Computed values

Q: What does r2SCAN meta-GGA give for bismuth orthovanadate (Pbcn) (remark: without LO-TO splitting)?
A: The highest-frequency Γ mode without LO–TO splitting is 897 cm-1.
Measurements on BiVO4 (monoclinic scheelite (clinobisvanite), C2/c) find a highest zone-centre phonon of 826 cm⁻¹ (powder, Raman spectroscopy).

Q: What does r²SCAN+rVV10 give for Cu2CdIn2Se5 (Cm) (remark: without LO-TO splitting)?
A: The highest-frequency Γ mode without LO–TO splitting is 230 cm-1.